Calculated properties

formula  symmetry  case  functional  remark  result  measured
Lu4Sb3P  Pm-3m  -  DFT (PBE)  -  formation energy -1.07 eV per atom  -
Mn2AgZn  P4/mmm  -  SevenNet-0 (machine-learned potential)  doubtful: it relaxed to a cell whose proportions differ from the given one's by over 8%  bulk modulus 75 GPa  -
wurtzite ZnSe  P63mc  -0.75% biaxial strain in the (0001) plane  HSE06@PBE  -  calculated band gap 2.42 eV  unstrained ZnSe (wurtzite, P63mc): band gap = 2.8 eV
W2Mo2S7Te  P3m1  +2.25% biaxial strain parallel to (0001)  PBE+D3(BJ)  -  energy relative to the unstrained cell 14.63 meV/atom; mean in-plane stress, positive in tension 5.703 GPa  -
ZrPCl  P3m1  -1.6% biaxial strain parallel to (0001)  PBE+D3(BJ)  -  static dielectric constant 21.8  -
In2Al2PAs3  Cm  -0.8% strain applied along the [010] axis  PET-OMAD-S (machine-learned potential)  -  energy relative to the unstrained cell 0.407 meV/atom; uniaxial stress, positive in tension -0.662 GPa  -
HfW3Mo2N6  P-3m1  +2% biaxial strain parallel to (0001)  DFT (PBE)  -  density of states within about 0.4 eV of the Fermi level 0.396 states/eV per atom  -
Li3As  P6_3/mmc  in the unit cell of Li3Sb  DFT (PBE)  doubtful  mean electronic relative permittivity 8.141; long-wavelength refractive index (mean over directions) 2.853  -
NiBi2  C2/m  -  DFT (PBE)  -  density of states within about 0.2 eV of the Fermi level 0.484 states/eV per atom  -
NbWMoS6  -  atomically thin sheet  DFT (PBE)  -  work function 5.83 eV  -
TiMoS2Se2  -  atomically thin sheet  r2SCAN meta-GGA  -  density of states within about 0.2 eV of the Fermi level 0.547 states/eV per atom  -
LiF2H  R-3m  +2% equibiaxial strain in (0001), other strain components zero  DFT (PBE)  -  energy relative to the unstrained cell 0.823 meV/atom; mean in-plane stress, positive in tension 1.631 GPa  -
LaScAlN3  P3m1  -  r2SCAN meta-GGA  -  density 5.629 g/cm³; mean distance to the nearest neighbour 2.267 Å; lattice constant a 3.266 Å; lattice constant c 8.077 Å; mean distance from the La site to its 6 nearest neighbours 2.509 Å  -
rock-salt CaO  -  -  PET-MAD-S 1.6 (machine-learned potential)  -  shear modulus (Hill average) 77.94 GPa; Young's modulus (Hill average) 188.5 GPa; elastic constant C11 218.1 GPa; elastic constant C12 53.15 GPa; elastic constant C44 75.06 GPa; Poisson's ratio (Hill average) 0.209  shear modulus = 76.1 GPa (lime, ultrasonic), Young's modulus = 200 GPa (ceramic), C11 = 220.5 GPa (single crystal, 300 K, resonant ultrasound spectroscopy), C12 = 60 GPa (lime, single crystal, 298 K), C44 = 81 GPa (NaCl type, single crystal, 298 K), Poisson's ratio = 0.218 (rock salt, 298 K, Hill average of single-crystal constants, pulse ultrasonics)
HfSc  Cmmm  -  PBE+rVV10L  -  volume 22.9 Å³ per atom  -
GeSi4  Cm  -  DFT (PBE)  -  calculated band gap 0.58 eV  Si0.8Ge0.2 (alloy, amorphous): optical gap = 1.62 eV (film, hydrogenated (a-Si1-xGex:H), glow discharge)
Ag2S  Cmcm  -2.4% equibiaxial strain in (001), other strain components zero  PW91  doubtful: it relaxed to a cell whose proportions differ from the given one's by over 8%  energy relative to the unstrained cell 9.819 meV/atom; mean in-plane stress, positive in tension -3.066 GPa  -
In3GaAs4  P-43m  +1.6% strain applied along the [111] axis  HSE06 hybrid DFT  -  calculated band gap 0.23 eV  unstrained In0.75Ga0.25As (alloy, F-43m): band gap = 0.57 eV (12 K, band-to-band photoluminescence peak)
Pb5Ge11  P3m1  +2% biaxial strain parallel to (0001)  DFT (PBEsol)  -  volume 28.8 Å³ per atom  -
SrBi2TiO6  R32  -  DFT-LDA  -  calculated smallest direct gap 0.639 eV  -
SnSeN2S  I-4m2  +2% uniaxial strain along [110]  PET-MAD-S 1.6 (machine-learned potential)  -  volume 15.6 Å³ per atom  -
Al2B3N4P  Imm2  +2.25% shear strain between [001] and [100]  DFT (PBE)  doubtful  hole mass (harmonic mean over directions) 0.418 m_e  -
Ga3Al3NAs5  Pmm2  -  MACE-MPA-0 (machine-learned potential)  -  formation energy -0.31 eV per atom  -
GeSnSe4  -  atomically thin sheet  DFT-LDA  -  ionization energy 6.04 eV  -